Computed values

Within LDA, ZnTe (#194) (starting from the NiAs-type structure) is found to have a volume of 22.2 Å³/atom. In experiments on ZnTe (F-43m), the volume is 28.08 Å³/atom (diffraction).
Within PBEsol, Mg3InSn4 (Pmmm) is found to have a volume of 23.9 Å³/atom.
Within LDA, PtCoGeSi (P4mm) is found to have a volume of 13.2 Å³/atom.
Mg2YAsO6 (#146) was studied in PBEsol, where its volume equals 10.9 Å³/atom.
CoPd2Ge4 (#12) was studied in MACE-MPA-0 (machine-learned potential), where its volume equals 16.2 Å³/atom.
Within PBEsol, Ni5In (#65) (spins antiparallel between neighbouring (100) planes) is found to have a volume of 11.7 Å³/atom.
bismuthinite (Bi2S3) (external pressure of 6 GPa) was studied in PET-MAD-S 1.6+D3(BJ) (machine-learned potential), where its volume equals 22.2 Å³/atom. In the lab, Bi2S3 (Pnma) at ambient pressure shows a volume of 25.11 Å³/atom (diffraction).
ε-NbN (external pressure of 1.5 GPa) was studied in SCAN, where its volume equals 10.7 Å³/atom. Measurements on NbN (Fm-3m) at ambient pressure find a volume of 10.52 Å³/atom (diffraction).